DFT results

shannonite (dilead oxycarbonate) by r²SCAN+rVV10 => bulk modulus B0 31 GPa
HfHoGe (P4/nmm) by LDA (remark: 4f moments left out) => magnetic moment per atom 0.00 μB per atom
FeIr5 (Cmmm) by revTPSS => mass per unit volume 20.69 g cm⁻³, DOS at the Fermi level 0.82 per eV per atom
Au4SrK2 (R-3m) by r²SCAN+rVV10 => average volume per atom 33.5 Å³ per atom
(110) Al8Cd8Sb7PTe8 surface (P1) by r²SCAN => surface energy σ 0.51 J m⁻²
(121) La3B2N4 surface (Immm) by r²SCAN => vacuum work function 1.69 eV
Ta2Ba4O9 (P6_3/m) by HSE06 => computed minimum direct band gap 5.67 eV, computed E_gap with SO coupling 5.64 eV, mass per unit volume 6.60 g cm⁻³, energy above the convex hull of competing phases -32 meV atom⁻¹
Al3Hf4C6 (P6_3/mmc) by HSE06 => computed band gap 0.00 eV
Al8Sb7N (F-43m) by r²SCAN+rVV10 => formation energy from the elements -0.17 eV atom⁻¹
(0001) Cr2Ta2C3 surface (R-3m) by r²SCAN => surface energy σ 1.58 J m⁻²
CuAg2SbS4 (I-42m) by r²SCANh => magnetic moment per atom 0.00 μB per atom
kyawthuite (bismuth antimonate) by r²SCAN => average volume per atom 13.1 Å³ per atom [experimental value: volume 12.86 Å³/atom (293 K, diffraction)]
Td-tantalum iridium telluride by optB88-vdW => magnetic moment per atom 0.00 μB per atom
Cu2SrO2 (I4_1/amd) by DD-r²SCANH with spin-orbit coupling => minimum direct energy gap less the fundamental gap with the dielectric-dependent hybrid DD-r²SCANH 0.00 eV
LuScO2 (R-3m), (01-12) surface by r²SCAN+rVV10 => vacuum work function 2.58 eV
trigonal GST-147 by a fit to the RPA's screening (on r²SCAN's bands) => range-separation parameter of the model dielectric function 1.17 Å⁻¹